PBEsol predicts that BaSeBr in Immm has a calculated smallest direct gap of 1.692 eV.

LDA gives Ti2WMoS8 in Pmm2, No. 25 a spectral reflectance at 589 nm of 33.34 %, a refractive index at 589 nm of 3.627, a refractive index at 193 nm of 1.494 and a 193 nm extinction coefficient of 1.897.

MGGAC gives Fe4Pt in I4/m, No. 87 (moments aligned in the same direction) a highest spin moment of any atom of 2.899 μ_B.

PET-OMat-S (machine-learned potential) predicts that MgIn2GeN4 in I-42m, No. 121 has a heat of formation of -0.27 eV atom⁻¹.

r2SCAN predicts that VMo2 in P21/m, No. 11 has a heat of formation of -0.09 eV atom⁻¹.

OFR2 gives CaMg2Ge2 in I4/mmm, No. 139 a heat of formation of -0.45 eV atom⁻¹.

r2SCAN+D3(BJ) gives Ta2CrS6 in P-31m, No. 162 a magnetic moment of 0.22 μB per atom.

MS-PBEl predicts that Ga4Al4AsPSb6 in Cm, No. 8 (at 6 gigapascals) has a density of states within about 0.4 eV of the Fermi energy of 0.040 states/eV per atom.

SevenNet-0 (machine-learned potential) gives Mo2ZnC in R-3m, No. 166 an elastic stiffness c44 of 47.06 GPa, a ν (Hill average) of 0.348, an aggregate compressional wave velocity VP of 5.575 km/s, a transverse sound velocity vt of the polycrystalline aggregate of 2.690 km/s and an elastic-constant Debye temperature TD of 378.2 K.

PBEsol predicts that CaCoPd2Ga4 in R-3m, No. 166 has a heat of formation of -0.52 eV atom⁻¹.

r2SCAN gives Ta8GaP3 in P422, No. 89 a mass density of 14.12 g cm⁻³, a ⟨dNN⟩ of 2.562 Å, an a of 6.054 Å, a length of lattice vector c of 5.166 Å and an average of the 10 shortest interatomic distances from the Ga site of 2.638 Å.

evGW@r2SCAN predicts that Ba3ZnSe4 in R-3c (+0.8% uniaxial strain along [0001]) has an onset energy of strong light absorption (abs. coeff. 10/μm) of 3.929 eV, a spectral reflectance at 589 nm of 15.19 %, a refractive index at 589 nm of 2.277, a 589 nm extinction coefficient of 0.000, a refractive index at 193 nm of 2.802 and a 193 nm extinction coefficient of 1.451.

HSE06 predicts that PdPt3GeSi3 in R3m, No. 160 has a calculated energy band gap of 0.00 eV.

HSE06 predicts that MgAg2SnSe4 in I-42m, No. 121 has an a of 5.943 Å, a length of lattice vector c of 12.49 Å, a mass density of 5.079 g cm⁻³, a ⟨dNN⟩ of 2.584 Å, a distance from selenium to the closest atom in its first coordination shell of 2.550 Å and a longest Se bond length in the first coordination shell of 2.660 Å.

HISS+SOC predicts that TiNb in Pmmn, No. 59 has a calculated energy band gap of 0.00 eV.

EV93 predicts that V3B4 in Immm, No. 71 (+3% [001] uniaxial strain) has a density of states within about 0.2 eV of the Fermi energy of 0.422 states/eV per atom.

HSE06 gives SrCaCuN in Cmcm, No. 63 a calculated energy band gap of 0.00 eV.

r2SCAN gives OsGaO4 in P21/c, No. 14 (biaxially strained by +0.5% in the (100) plane) a density of states within about 0.4 eV of the Fermi energy of 0.529 states/eV per atom, a ΔE vs. the undeformed cell of 0.592 meV atom⁻¹ and an average in-plane normal stress (+ tensile, − compressive) of 2.148 GPa.

Experiment gives unstrained Cr (Im-3m) a volume of 11.99 Å³/atom (diffraction). TPSS predicts that elemental chromium in Im-3m, No. 229 (biaxially strained by -0.5% in the (001) plane) has a mean atomic volume of 11.1 Å³ per atom.

PET-OMAD-S (machine-learned potential) predicts that Pb7SSe5Te in R3m has a heat of formation of -0.51 eV atom⁻¹.

LDA predicts that W2Si3C5 in Imm2 (-3% uniaxial strain along [010]) has a density of states within about 0.2 eV of the Fermi energy of 0.438 states/eV per atom.

GLLB-SC gives Zn4SeTe2S in Cm, No. 8 (ε = +1.6% along [001], all other strain components zero) an electron effective mass m* of 0.13 m₀.

HSE12 gives Sr2Pb2Mg2P2BiSb in Cm, No. 8 a calculated smallest direct gap of 1.080 eV.

Experiment gives AsSb (R3m) a band gap of 0 eV (metallic, no gap). HSE06+D3(BJ) gives AsSb in P63mc, No. 186 a calculated energy band gap of 0.00 eV.